DFT results

| Crystal | Symmetry | Theory | Remark | ΔEf [eV atom⁻¹] | lab value |
|---|---|---|---|---|---|
| Ni2CuAl | Pmmm, #47 | r²SCAN | - | -0.35 | Ni2CuAl (alloy, Pm-3m): formation enthalpy = -155.6 kJ/mol (high-temperature direct reaction calorimetry) |
| Y3Al | Pm-3m, #221 | PET-OMAD-S (machine-learned potential) | - | -0.20 | - |
| Cu2TiSe3 | C2/m | PET-OMat-S (machine-learned potential) | - | -0.64 | - |
| Nb2Pt | P4/nmm, #129 | TPSS | - | -0.37 | - |
| HfTi2SiO8 | Cmm2 | HSE06 | - | -3.10 | - |
| MgRh2PdB | P4/mmm, #123 | SCAN | - | -0.47 | - |
| Ag2SnSb | R-3m, #166 | LDA | doubtful: it includes the strain energy of another functional's geometry | 0.18 | - |
| Ca2Cu2SbAs | Imma | LDA | - | -0.74 | - |